DFT results

Q: What does r²SCAN give for Ce2MnN3 (Immm)?
A: The volume is 13.7 A^3/atom.
Measurements on Ce2MnN3 (Immm) find a volume of 13.41 Å³/atom (diffraction).

Task: estimate the HSE06 + spin-orbit coupling result for BaAg2GeSe3S (P1, #1).
Answer: σ/τ at zero doping and T = 600 K 5.9e-05 ×10¹⁸ per Ω m s and σ/τ at zero doping and T = 900 K 0.0042 ×10¹⁸ per Ω m s

Task: estimate the HSE06 + spin-orbit coupling result for electrons in KBS2 (potassium metathioborate) (R-3c, #167).
Answer: thermopower at 300 K for a doping level of 1e+18 cm⁻³ -721 μV/K, thermopower at 300 K for a doping level of 1e+19 cm⁻³ -522 μV/K, thermopower at 300 K for a doping level of 1e+20 cm⁻³ -324 μV/K and thermopower at 300 K for a doping level of 1e+21 cm⁻³ -123 μV/K

Q: What does HSE06 + spin-orbit coupling give for holes in YCu2ScTe4 (P2/m, #10)?
A: The thermopower at 600 K for a doping level of 1e+18 cm⁻³ is 446 μV/K, the thermopower at 600 K for a doping level of 1e+19 cm⁻³ is 278 μV/K and the thermopower at 600 K for a doping level of 1e+20 cm⁻³ is 128 μV/K.

Q: What does r²SCAN give for Cu2Al2TeS3 (C2)?
A: The dominant Raman mode frequency is 279 cm⁻¹, the percent of the area under the Raman spectrum due to the strongest band is 51, the scattering efficiency of the strongest Raman-active phonon is 1800 ×10⁻⁹ per cm per sr, the sum of the scattering efficiencies of all Raman lines is 3500 ×10⁻⁹ per cm per sr and the directionally averaged high-frequency permittivity is 6.75.

Task: estimate the r2SCAN+rVV10 result for TlTbP2Se6 (P21, #4).
Answer: rms vibrational amplitude of thallium along a single axis at T = 298 K 0.165 Å, rms vibrational amplitude of terbium along a single axis at T = 298 K 0.107 Å, rms vibrational amplitude of phosphorus along a single axis at T = 298 K 0.104 Å and rms vibrational amplitude of selenium along a single axis at T = 298 K 0.121 Å

Q: What does r²SCAN give for ullmannite-type PdSbS?
A: The average frequency weighted by the Pd partial VDOS is 135 cm⁻¹, the average frequency weighted by the Sb partial VDOS is 133 cm⁻¹ and the average frequency weighted by the S partial VDOS is 227 cm⁻¹.

Task: estimate the HSE06 + spin-orbit coupling result for electrons in YB4 (yttrium tetraboride) (P4/mbm, #127).
Answer: thermopower at 600 K for a doping level of 1e+18 cm⁻³ 3 μV/K, thermopower at 600 K for a doping level of 1e+19 cm⁻³ 3 μV/K, thermopower at 600 K for a doping level of 1e+20 cm⁻³ 3 μV/K and thermopower at 600 K for a doping level of 1e+21 cm⁻³ -5 μV/K

Task: estimate the r2SCAN+U result for Sr2YFe2AlO7 (Ima2, #46).
Answer: theoretical Eg of the non-polar reference phase 1.78 eV

Q: What does r2SCAN + spin-orbit coupling give for electrons in CrO3 (chromium(VI) oxide) (Ama2, #40) (remark: The electrons are so heavy that they may hop rather than move in bands, which the calculation assumes)?
A: The maximum PF/τ at 300 K is 16 ×10¹⁰ W/(m K² s), the maximum PF/τ at 600 K is 20 ×10¹⁰ W/(m K² s) and the maximum PF/τ at 900 K is 21 ×10¹⁰ W/(m K² s).

Task: estimate the r2SCAN + spin-orbit coupling result for electrons in 2H-lead diiodide (P-3m1, #164).
Answer: thermopower at 900 K for a doping level of 1e+18 cm⁻³ -579 μV/K, thermopower at 900 K for a doping level of 1e+19 cm⁻³ -383 μV/K, thermopower at 900 K for a doping level of 1e+20 cm⁻³ -198 μV/K and thermopower at 900 K for a doping level of 1e+21 cm⁻³ -60 μV/K

Q: What does r²SCAN give for LaVGe3 (P63/mmc, #194)?
A: The rms vibrational amplitude of lanthanum along a single axis at T = 298 K is 0.080 Å, the rms vibrational amplitude of vanadium along a single axis at T = 298 K is 0.071 Å and the rms vibrational amplitude of germanium along a single axis at T = 298 K is 0.077 Å.